Within HSE06+D3, a sheet of ZrS2 (R-3m) (5 layers) is found to have an ionisation energy of 7.06 eV. Experimentally, ZrS2 (P-3m1) has an ionisation energy of 6.9 eV (single crystal, (001) face, photoemission threshold).

the W2SrO6 (010) surface (C2/m) (8.8 Å film) was studied in DFT-PBEsol, where its ionisation energy equals 5.89 eV.

the Al2Ga2BAs5 (11-20) surface (R3m) (5.8 Å film) was studied in r2SCAN+rVV10, where its ionisation energy equals 4.91 eV.

The (111) surface of Cs2PoI6 (Fm-3m) (6.8 Å film) was studied in HSEsol, where its ionisation energy equals 6.58 eV.

the NbRb2O3F (100) surface (I4mm) (6.0 Å film) was studied in DFT (LDA), where its ionisation energy equals 4.19 eV.

Within DFT-HSE06, the delafossite copper aluminum dioxide (11-20) surface (R-3m) (10.0 Å film) is found to have an ionisation energy of 5.36 eV.

A (001)-oriented surface of lanthanum scandium oxide (LaScO3) (P21/m) (19.2 Å film) was studied in HISS+SOC, where its ionisation energy equals 6.75 eV.

Within DFT-PBEsol, a (11-20)-oriented surface of zinc monoselenide (ZnSe) (R3m) (6.0 Å film) is found to have an ionisation energy of 5.87 eV. As measured, ZnSe (F-43m) has an ionisation energy of 6.76 eV.

the VZnLa2O6 (11-20) surface (R-3) (8.4 Å film) was studied in DFT-r2SCAN, where its ionisation energy equals 4.29 eV.

Within DFT-PBEsol, the CdCu2SiS3Se (010) surface (Cm) (11.6 Å film) is found to have an ionisation energy of 5.61 eV.

Within optB88-vdW, the Ca2BaP2 (10-11) surface (P-3m1) (10.8 Å film) is found to have an ionisation energy of 3.31 eV.

the AlSiP3 (100) surface (Pnma) (8.8 Å film) was studied in WC (remark: doubtful: the cells may differ in a second way, such as a distortion that only some of them made, so their differences needn't come from the stated change), where its ionisation energy equals 4.73 eV.

A (111)-oriented surface of lithium hexahydridoplatinate(IV) (Li2PtH6) (Fm-3m) (15.3 Å film) was studied in DFT-r2SCAN, where its ionisation energy equals 6.46 eV.

the Ga2Si2O7 (110) surface (C2/m) (9.7 Å film) was studied in DFT-PBEsol, where its ionisation energy equals 7.85 eV.

Within DFT (LDA), a 2D form of BiSnSbTe4 (P2/m) (1 layer) is found to have an ionisation energy of 5.01 eV.

Within DFT-r2SCAN, a neutral vacancy on the Se sublattice (V_Se) in a sheet of bismuth selenide bromide (BiSeBr) (36-atom cell) (remark: doubtful) is found to have an ionisation energy of 5.66 eV.